First-principles data

crystal  symmetry  case  functional  remark  result  measured
Sc4AlN5  I4/m  neutral Sc vacancy, 30-atom cell  PBEsol  -  highest spin magnetic moment among all atomic sites 0.174 μB  -
SrMnF6  R-3m  (11-20) surface, 10.7 Å thin film  r2SCAN+rVV10  -  highest spin magnetic moment among all atomic sites 2.556 μB  -
NaBiHf2O6  R3  N substituting for O (2-fold site), 1 in 18  HLE16  doubtful: differences from other cells or methods may come from unequal k-meshes, smearings or other settings  highest spin magnetic moment among all atomic sites 0.632 μB  -
Ba3UAgS6  R-3c  -  rVV10+U  -  highest spin magnetic moment among all atomic sites 1.317 μB  -
Sc2IrBiO8  Cmmm  -  TM  not the ground state  highest spin magnetic moment among all atomic sites 1.107 μB  -
VMoO5  Cm  (010) surface, 3.7 Å thin film  BLYP  -  highest spin magnetic moment among all atomic sites 0.883 μB  -
NbMoCo4  P-3m1  -  PBEsol  doubtful  highest spin magnetic moment among all atomic sites 0.203 μB  -
Cu10In5B5AsS19  P1  -  LDA  doubtful: the moment doesn't fit the electron count, so bands are partly filled on this k-mesh  highest spin magnetic moment among all atomic sites 0.142 μB  -
RaCrS2  -  (001) slab, ~9 Å thick, indexed on the ordered crystal's axes, outermost S replaced by Se  HSEsol  -  highest spin magnetic moment among all atomic sites 3.473 μB  -
scheelite CaWO4  -  Hf_Ca, Hf doping level: 10%  HSE06  doubtful: differences from other cells or methods may come from unequal k-meshes, smearings or other settings  highest spin magnetic moment among all atomic sites 0.195 μB  -
Hf2VS2Se4  Cm  -  HSE06+D3(BJ)  -  highest spin magnetic moment among all atomic sites 1.715 μB  -
V2TiO5  Cmcm  (010) surface, 9.6 Å thin film  HSE12  -  highest spin magnetic moment among all atomic sites 1.633 μB  -
K2N2O5  P1  V_O^0 (site 5 of 5), 54-atom supercell  r2SCAN  doubtful  highest spin magnetic moment among all atomic sites 0.668 μB  -
RbCaBrI2  P21/m  S substituting for Br, 1 in 6  HISS  doubtful: the result may have an error that comes from the set-up or the analysis  highest spin magnetic moment among all atomic sites 0.745 μB  -
Co2Ni  -  (001) slab, approx. thickness: 10 Å, orientation: {100} (parent cubic basis), substitution: Ru for outermost Co  PBEsol  -  highest spin magnetic moment among all atomic sites 1.749 μB  -
wurtz-stannite Cu2FeSiS4  -  -  PBEsol  -  highest spin magnetic moment among all atomic sites 3.012 μB  ordered moment = 2.9 μB (for Fe, 2 K, neutron powder diffraction)
Ti2MnF9  P-3m1  -  LDA+U  -  highest spin magnetic moment among all atomic sites 4.651 μB  -
Ce4N2Se3  C2/c  -  HSE06  -  highest spin magnetic moment among all atomic sites 0.916 μB  -
beta-NiC2O4  -  -  DD-RSH-CAM  not the ground state  highest spin magnetic moment among all atomic sites 1.847 μB  -
ThCrS3  Pnma  -  HISS  not the ground state  highest spin magnetic moment among all atomic sites 3.433 μB  -
BaHo2PdO5  P4/mbm  (101) surface, 4.3 Å thin film  PBEsol  -  highest spin magnetic moment among all atomic sites 3.859 μB  -
GdCoB2  Cc  -  PBEsol  -  highest spin magnetic moment among all atomic sites 6.945 μB  -
K2TlFeO4  I-4  -  PBEsol+U  not the ground state  highest spin magnetic moment among all atomic sites 3.676 μB  -
orthorhombic CuGeO3  -  Te_Cu, 1 out of 8  r2SCAN+D3(BJ)  not the ground state  highest spin magnetic moment among all atomic sites 0.691 μB  -
KIrF6  R-3m  (11-20) surface, 3.8 Å thin film  HSE06  -  highest spin magnetic moment among all atomic sites 1.126 μB  -
K16BC15  P2  -  r2SCAN  -  highest spin magnetic moment among all atomic sites 0.166 μB  -
TiVO4  P21/m  (010) surface, 3.7 Å thin film  HISS  -  highest spin magnetic moment among all atomic sites 0.794 μB  -
stannite-type Cu2CdSiTe4  -  Mo_Cu, 1 out of 8  EV93  -  highest spin magnetic moment among all atomic sites 0.482 μB  -
VAu8  I4/mmm  (001) surface, 4.0 Å thin film  r2SCAN  not the ground state  highest spin magnetic moment among all atomic sites 2.656 μB  -
H4MnSOCl2  C2  -  LDA  -  highest spin magnetic moment among all atomic sites 4.779 μB  -
Co3TlInO8  Cm  -  HSE06  -  highest spin magnetic moment among all atomic sites 0.394 μB; Co3In2O8–Co3Tl2O8 mixing energy (C2/m endmembers as reference) -2.162 meV atom⁻¹  -
Hf2TiVN4  R-3m  O_N (next to 3 Hf and 3 V), O doping level: 6.25%  PBEsol  doubtful  highest spin magnetic moment among all atomic sites 1.002 μB  -